Simulation summary

r2SCAN meta-GGA run on orthorhombic Bi2CaF10Sr6 in Cmmm, (511) surface finished: surface energy = 0.49 J m-2
fully quasi-harmonic phonons in HSE06 (with r²SCAN's k-mesh correction) run on behierite (BO4Ta) finished: αV/3 (300 K, full QHA, HSE06) = 3.0 ppm/K
r2SCAN meta-GGA run on GeSi3C4 in Pmn21 finished: volume = 10.7 Å³/atom
r2SCAN meta-GGA run on β-AgI (remark: without LO-TO splitting) finished: top zone-centre optical mode = 116 cm⁻¹ [experiment: AgI (P63mc): highest zone-centre phonon 112 cm⁻¹ (nanostructure, Raman scattering)]
r2SCAN meta-GGA run on monoclinic IrO4Sr in Cm finished: shear modulus G = 17 GPa, modulus of elasticity in tension = 47 GPa
r²SCAN+rVV10 run on monoclinic Cd5I4P2 in Pm finished: magnetization M = 0.00 μ_B/atom
r2SCAN meta-GGA run on tetragonal As4Ge4HfTa3 in P4mm finished: volume = 17.3 Å³/atom
HSE06 hybrid DFT run on orthorhombic GeNiO3 in Pnma, temperature: 300 (remark: without scattering by spins) finished: largest eigenvalue of the κl tensor at 300 K (HSE06 + BTE) = 31.53 W/m·K, HSE06-BTE average κ_lat at 300 K with no isotope scattering = 19.80 W/m·K, phonon thermal conductivity along a at 300 K from the BTE with HSE06 force constants = 17.49 W/m·K, lattice contribution to the thermal conductivity along b at 300 K (Boltzmann transport, HSE06 hybrid functional) = 31.53 W/m·K, c-axis lattice thermal conductivity at 300 K from the Boltzmann transport equation with HSE06 = 8.75 W/m·K
r2SCAN meta-GGA run on tetragonal Co2Fe5Ni in P4/mmm finished: magnetization M = 2.35 μ_B/atom
r²SCAN+rVV10 run on NaGaTe2 in I4/mcm, (211) surface finished: surface energy = 0.36 J m-2
r²SCAN+rVV10 run on rhombohedral ordered Mg0.5Zn0.5Se in R3m, temperature: 300 finished: r2SCAN Boltzmann-transport lattice thermal conductivity κl along the best-conducting direction at 300 K = 13.05 W/m·K, isotopically pure average lattice thermal conductivity at 300 K (r2SCAN, BTE) = 12.84 W/m·K, r2SCAN BTE 4ph share of heat-carrying phonon scattering at T = 300 K = 17.1 %, Λ50 at 300 K (phonon BTE, r2SCAN) = 59.3 nm, κ_lat along the a axis at 300 K from the phonon Boltzmann equation in r2SCAN = 13.05 W/m·K, lattice thermal conductivity along the b axis at 300 K (BTE, r2SCAN) = 13.05 W/m·K
r2SCAN meta-GGA run on monoclinic CS2Sc3 in C2/m finished: shear modulus G = 89 GPa, modulus of elasticity in tension = 213 GPa
r²SCAN+rVV10 run on trigonal OSn in P31c finished: volume = 17.6 Å³/atom [experiment: OSn (P4/nmm): volume 17.46 Å³/atom (diffraction)]
r²SCAN+rVV10 run on Tl4RaSe7 in Cmm2, no spin finished: calculated direct band gap = 0.26 eV
r2SCAN meta-GGA run on orthorhombic AlMg in Pmma finished: crystal density = 2.26 g/cm^3, formation energy with respect to competing phases = 36 meV/atom, atomization energy per atom = 2.63 eV atom⁻¹, total density of states (TDOS) at EF = 0.35 per eV per atom
r2SCAN meta-GGA run on tetragonal Mg5SbSi in P4/mmm finished: bandwidth of hyperbolic dispersion = 0.00 eV, chroma √(a*² + b*²) = 8, L* = 80, red–green coordinate a* = 8, colour coordinate b* = -1, lowest of the three principal plasma energies = 5.06 eV
HSE06 hybrid DFT run on tetragonal CdGeNa2Se4 in I-4 finished: calculated Eg = 2.50 eV
r2SCAN meta-GGA run on orthorhombic In3O6Si in Cmc2_1 finished: volume = 12.5 Å³/atom
r²SCAN+U run on Ag2Ni3Mn3FePd(AsO4)2(PO4)4 in C2 finished: bulk modulus B = 124 GPa
r²SCAN+rVV10 run on triclinic Hf3S12Sn5 in P-1 finished: E_f = -1.00 eV atom⁻¹
r²SCAN+rVV10 run on rhombohedral Cl3Sn in R-3c finished: calculated Eg = 0.00 eV
r2SCAN meta-GGA run on MgAl3ON3 in Pmn21 finished: optical dielectric constant calculated with r2SCAN = 3.88
isotropic Eliashberg theory in r²SCAN run on MoTc2Si in P4/mmm, spin-orbit: if heavy finished: r2SCAN superconducting transition temperature from isotropic Eliashberg theory including any spin-orbit correction = 7.7 K
r2SCAN meta-GGA run on Fe2TaSi in Fm-3m finished: crystal density = 10.73 g/cm^3, formation energy with respect to competing phases = 107 meV/atom, atomization energy per atom = 5.78 eV atom⁻¹, total density of states (TDOS) at EF = 0.26 per eV per atom